When BiSb [P2/c] (+0.5% biaxial strain in the (001) plane) is calculated with AM05, the atomic volume is 34 Å³/atom. We ran HSE06@PBE on orthorhombic NaOH (-1.5% uniaxial strain along [010]) and found that its computed direct band gap is 4.625 eV. We ran HSE06 on NiNb2O6 [P4_2/mnm] and found that its net spin moment is 0.2 μ_B/atom. We ran MS2 on Si6GeSn5 [P3m1] (-3% biaxial strain in the (0001) plane) and found that its computed VBM–CBM gap is 0.0 eV. When Fe3CoNi3 [Imm2] is calculated with PBEsol, the unit cell dimension a is 2.462 Å, the unit-cell edge length b is 3.477 Å, the unit cell dimension c is 17.57 Å, the volumetric mass density is 8.888 g cm⁻³ and the mean nearest-neighbor separation is 2.457 Å. We ran WC on B2 IrAl [Pm-3m] (remark: doubtful) and found that its electronic density of states near the Fermi level (within about 0.2 eV) is 0.239 states/eV per atom. We ran EDIP (force field) on Si [Ia-3] (-1% biaxial strain in the (001) plane) and found that its min. optical phonon freq. at Γ (imag. as negative) is 75.52 cm-1. When Nd2O3 [P-3m1] is calculated with PET-OMat-S (machine-learned potential), the atomic volume is 16 Å³/atom. In experiments on Nd2O3 (P321), the volume is 15.35 Å³/atom (diffraction). We ran PBE on Hf4Co7Ge6 [Im-3m] (-0.75% biaxial strain in the (110) plane) and found that its atomic volume is 14 Å³/atom. We ran LDA on Cs2AgCrCl6 [P-3m1] and found that its computed VBM–CBM gap is 1.3 eV. When Rb8SnGeS8 [F-43m] (+1.5% uniaxial strain along [001]) is calculated with HSE06@PBE, the computed direct band gap is 3.134 eV. We ran MACE-MPA-0 (machine-learned potential) on HfV2C2Si [P3m1] and found that its elastic constant C44 is 75.75 GPa. When Fe5Co3Pt2 [P4/mmm] (on the lattice of Fe5Co3Ni2) is calculated with r2SCAN, the electronic density of states near the Fermi level (within about 0.2 eV) is 0.584 states/eV per atom, the spin polarization near EF is -60.74 % and the largest atomic spin magnetic moment is 2.904 Bohr magnetons. We ran PBE on PbTiO3 [Pm-3m] (on the lattice of PbZrO3) (remark: doubtful) and found that its average electron effective mass is 0.78 m₀. We ran SevenNet-l3i5 (machine-learned potential) on double perovskite Sr2VMoO6 (remark: not the ground state; without LO-TO splitting) and found that its highest-frequency Γ mode without LO–TO splitting is 757 cm-1. We ran PBEsol on SrCaHfZrO6 [F-43m] and found that its atomic volume is 14 Å³/atom.